DFT results

[r²SCAN] Nb₅V intermetallic [C2/m, monoclinic], (010)-oriented surface, 20.4 Å film (remark: doubtful: it includes the strain energy of another functional's geometry): E_surf = 2.1 J m⁻²
[HSE06] V₅WRu₄ intermetallic [P4/mmm, tetragonal], (110)-oriented surface, 6.3 Å film: work function = 4.8 eV
[HISS] nickel vanadium fluoride NiV₂F₁₂ [P-1, triclinic], 2D slab, 1 layer: magnetic moment per atom = 0.1 Bohr magnetons per atom
[HSE12s] RhCo₃Ag₂ intermetallic [P1, triclinic]: density of states within about 0.4 eV of the Fermi energy = 0.328 states/eV per atom, spin polarization ratio near the Fermi energy = -27.59 %
[PBEsol+D3(BJ)] strontium magnesium hydride SrMgH₄ [Cmc2₁, orthorhombic], (010)-oriented surface, 13.3 Å film: EA = 2.2 eV
[r²SCAN] Co3Pt4Cu [P4/mmm], (110) surface, 9.5 Å film: work function = 5.1 eV
[r2SCAN+SOC] Pt2CuIn [I4/mmm], neutral Cu vacancy, 32-atom cell: density of states within about 0.4 eV of the Fermi energy = 0.319 states/eV per atom
[GGA-PBEsol] Ba₂BiNSr [P4/mmm, tetragonal], neutral vacancy on the strontium sublattice (VSr), 30-atom cell, from the pure elements (remark: doubtful): formation energy = 2.2 eV
[r²SCAN] MnS₃SeY₂ [R-3m, rhombohedral]: magnetic moment per atom = 0.7 Bohr magnetons per atom
[r²SCAN] ClF₃PdRb₂ (110) [Amm2, orthorhombic], 3.5 Å film: E_surf = 0.2 J m⁻²
[OFR2] SrAg₃Ga₉ intermetallic [P-1, triclinic]: density of states within about 0.4 eV of the Fermi energy = 0.340 states/eV per atom
[r²SCAN] TaW [Fd-3m], (110) surface, 4.5 Å film: average nearest-neighbor distance = 2.615 angstrom, film thickness measured between the outermost atomic centers = 2.381 angstrom, closest atom–atom distance = 2.571 angstrom
[BEEF-vdW] Sc₄CoPd₂Zn intermetallic [R-3m, rhombohedral], neutral oxygen interstitial (Oᵢ), 32-atom cell, from the pure elements (remark: doubtful: it includes the strain energy of another functional's geometry): formation energy = -3.3 eV
[GGA-PBEsol] CaMg₄Sn₃ intermetallic [P4/mmm, tetragonal], neutral vacancy on the magnesium sublattice (VMg), 32-atom cell, from the pure elements: formation energy = 0.7 eV
[MACE-MPA-0 (machine-learned potential)] In2GaP3 [Cm], neutral P vacancy (site 1 of 6), 36-atom cell, from the pure elements: formation energy = 2.4 eV
[r²SCAN] Al₄AsCdP₃S [Pm, monoclinic]: conduction-band effective mass = 0.34 m0
[GGA-PBEsol] SrCa11 [P4/mmm], neutral Ca vacancy (site 3 of 5), 24-atom cell: density of states within about 0.4 eV of the Fermi energy = 1.248 states/eV per atom
[SCAN+rVV10] potassium yttrium chloride K₃YCl₆ [R-3, rhombohedral]: calculated largest eigenvalue gap in the neighborhood of the Fermi level = 5.997 eV, calculated energy gap between occupied and unoccupied states = 5.997 eV
[PBEsol+SOC] L12 Al₃U (remark: not the ground state): density of states within about 0.2 eV of the Fermi energy = 1.602 states/eV per atom, largest atomic spin magnetic moment = 1.473 Bohr magnetons, highest atom-resolved orbital moment mL in absolute value = 1.548 Bohr magnetons
[GGA-PBEsol] Sc₂RhZn intermetallic [Fm-3m, cubic], (110)-oriented surface, 9.2 Å film: density of states within about 0.2 eV of the Fermi energy = 0.880 states/eV per atom
[MACE-MPA-0 (machine-learned potential)] Fe₃Co₄ intermetallic [I4/mmm, tetragonal]: VRH shear modulus G = 97.52 GPa, VRH-averaged elastic modulus E = 252.8 GPa, c11 = 286.9 GPa, c12 = 168.2 GPa, c13 = 168.8 GPa, c33 = 272.7 GPa
[GGA-PBEsol] rubidium strontium bismuth oxide RbSr₂BiO₅ [Immm, orthorhombic], (100)-oriented surface, 6.3 Å film: EA = 3.3 eV
[GGA-PBEsol] SrCo₂Ga₅ intermetallic [Immm, orthorhombic], neutral cobalt on the gallium site (CoGa) (8-fold site), 32-atom cell: density of states within about 0.4 eV of the Fermi energy = 0.677 states/eV per atom, spin polarization ratio near the Fermi energy = -11.05 %, net spin magnetization integrated over the cell = 2.428 Bohr magnetons, largest atomic spin magnetic moment = 1.381 Bohr magnetons
[vdW-DF] Sc₄HfPd₅ intermetallic [P4/mmm, tetragonal], (101)-oriented surface, 12.8 Å film: work function = 3.2 eV
[GGA-PBEsol] cesium thallium manganese chloride Cs₂TlMnCl₆ [Fm-3m, cubic], neutral vacancy on the chlorine sublattice (VCl), 40-atom cell: density of states within about 0.4 eV of the Fermi energy = 0.156 states/eV per atom, spin polarization ratio near the Fermi energy = 99.98 %, net spin magnetization integrated over the cell = 17 Bohr magnetons, largest atomic spin magnetic moment = 3.973 Bohr magnetons
[GGA-PBEsol] tin platinum oxide SnPt₂O₆ [C2/m, monoclinic], 2D slab, 2 layers: EA = 5.2 eV
[r²SCAN] AlGa₅P₄Sb₂ [Cm, monoclinic]: formation energy = -0.4 eV/atom
[r²SCAN] Mg₆RhAg₂ intermetallic [P-3m1, trigonal], neutral oxygen interstitial (Oᵢ), 36-atom cell: density of states within about 0.4 eV of the Fermi energy = 0.334 states/eV per atom
[r²SCAN] Sc4Ge2O [I4/mmm], Sb substituting for Ge, 1 in 10: energy of substitution = -0.2 eV
[GGA-PBEsol] Ni6Au2SnPb11 [Pm]: volume = 22 A^3/atom
[MACE-MPA-0 (machine-learned potential)] strontium yttrium oxide SrY₂O₄ [Fd-3m, cubic]: longitudinal sound velocity vl (polycrystalline) = 5.897 km/s, speed of sound (shear waves, polycrystal) = 2.972 km/s, Debye temperature (elastic) = 385.1 K [measured: SrY2O4 (Pnma): longitudinal speed of sound 6.175 km/s (polycrystal, 99% dense, ultrasonic pulse-echo), transverse speed of sound 3.479 km/s (polycrystal, 99% dense, ultrasonic pulse-echo), Debye temperature 471 K (polycrystal, from elastic constants, from room-temperature sound velocities, ultrasonic pulse-echo)]
[SevenNet-0 (machine-learned potential)] Al₃As₅Ga₄P₂ [R3m, rhombohedral], iron-for-gallium substitution (FeGa) (site 3 of 4), 1 in 12: energy of substitution = 1.5 eV